Simulation summary

We ran PBE+U on Mg3MnCr8O16 (space group Cm) and found that its lattice parameter along the a axis is 10.39 angstrom, its lattice parameter b is 6.023 angstrom, its unit-cell parameter c is 10.39 angstrom and its angle between the a and c axes of the conventional cell is 109.1 °.

We ran PBEsol on Mg₅AgAuZn₅ (space group Pm) (-1.5% (010) biaxial strain) and found that its elastic strain energy is 1.565 meV atom⁻¹ and its average in-plane stress (tensile positive) is -0.980 GPa.

When silver (space group Im3̄m) is calculated with PBE, the volume is 18.0 Å3/atom. When Ag (Fm-3m) is measured, the volume is 17.05 Å³/atom (293 K, diffraction).

When a free-standing 2D crystal of BiSbTe₃ is calculated with PBEsol, the CBM depth below vacuum is 4.29 eV.

When Ta₂NbWO₈ (space group C2/m) (+1.2% (001) biaxial strain) is calculated with PBE, the theoretical electronic band gap is 0.00 eV.

We ran LAK on CuAu-I-type MnPd (under +3.6% shear between [100] and [001]) (remark: doubtful: the run may have ended in a false, metastable or unconverged electronic or spin state) and found that its average DOS within approximately ±0.4 eV of the Fermi level is 0.322 states/eV per atom.

When CdMgTe₂ (space group P3m1) is calculated with PW91, the theoretical electronic band gap is 1.27 eV.

When GeSi₃ (space group P3m1) (-1.6% [0001] uniaxial strain) is calculated with PBE, the theoretical lowest direct band-gap energy E_dir is 0.479 eV.